Simulation summary

When CaPd₂As₂ (space group P4/mmm) is calculated with GGA-PBEsol, the volume is 18.8 Å^3/atom.
We ran PET-OMAD-S+D3(BJ) (machine-learned potential) on Mo₂SeS₃ (space group Cm) and found that its volume is 16.9 Å^3/atom.
Experiment gives GaSe (P63/mmc) a volume of 24.13 Å³/atom (diffraction). We ran PET-OMat-S+D3(BJ) (machine-learned potential) on γ-GaSe (space group R3m) and found that its volume is 24.5 Å^3/atom.
When HfSiC₂ (space group R3m) is calculated with PET-MAD-S 1.6 (machine-learned potential), the volume is 13.1 Å^3/atom.
We ran PET-OMAD-S (machine-learned potential) on In2GaAlP4 (space group Amm2) and found that its volume is 22.7 Å^3/atom.
When TiO2 (I41/amd) is measured, the volume is 11.36 Å³/atom (diffraction). When titanium(IV) oxide (anatase) is calculated with Buckingham (force field), the volume is 11.3 Å^3/atom.
When Ta₂VC₃ (space group Immm) is calculated with GGA-PBE, the volume is 10.6 Å^3/atom.
We ran PBE+D3+SOC on NaGa3 (space group Fm-3m) and found that its volume is 19.3 Å^3/atom.
Experiment gives HgTe (F-43m) a volume of 33.70 Å³/atom (diffraction). When HgTe (space group F-43m) is calculated with MACE-MPA-0 (machine-learned potential), the volume is 37.1 Å^3/atom.
When Ta₂NbWO₈ (space group Pmmm) is calculated with CHGNet 0.3.0 (machine-learned potential) (remark: doubtful: it relaxed to a cell whose proportions differ from the given one's by over 8%), the volume is 12.4 Å^3/atom.
We ran EAM (force field) on CoAg (space group R3̄m) and found that its volume is 14.3 Å^3/atom.
We ran PET-OMat-S (machine-learned potential) on Sc₂AlN₃ (space group P3̄m1) and found that its volume is 10.5 Å^3/atom.
In experiments on LiGaSe2 (Pna21), the volume is 22.98 Å³/atom (diffraction). We ran PET-OMAD-S+D3(BJ) (machine-learned potential) on lithium selenogallate (space group R3m) and found that its volume is 21.8 Å^3/atom.
We ran r²SCAN on Y₃Sc₃FeSb₂ (space group Amm2) and found that its volume is 24.4 Å^3/atom.
When Ta₃NbO₁₀ (space group Pm) is calculated with MACE-MPA-0 (machine-learned potential), the volume is 17.5 Å^3/atom.
When Ta₂W₂CN₃ (space group Imm2) is calculated with r²SCAN, the volume is 10.6 Å^3/atom.
When Cd₂Zn₂S₃Te (space group Pm) is calculated with GGA-PBE, the volume is 25.4 Å^3/atom.
When Sn2GeSiO8 (space group Imm2) is calculated with r2SCAN+D3(BJ)-ATM, the volume is 10.3 Å^3/atom.
When Si₂GeSn (space group Cm) is calculated with GFN1-xTB (tight binding), the volume is 24.7 Å^3/atom.
We ran GGA-PBEsol on NaLiCrO4 (space group Cmcm) and found that its volume is 12.5 Å^3/atom.
In the lab, SnO2 (P42/mnm) shows a volume of 11.97 Å³/atom (diffraction). When cubic tin(IV) oxide (space group Pa3̄) is calculated with rigid-ion Morse (force field), the volume is 11.1 Å^3/atom.
When half-Heusler lithium zinc arsenide is calculated with PET-OMat-S (machine-learned potential), the volume is 17.7 Å^3/atom.
We ran LDA on Ti3ZrS8 (space group P2/m) and found that its volume is 18.3 Å^3/atom.
When Co3Ni3Sn4S4 (space group Cm) is calculated with SevenNet-l3i5 (machine-learned potential), the volume is 16.4 Å^3/atom.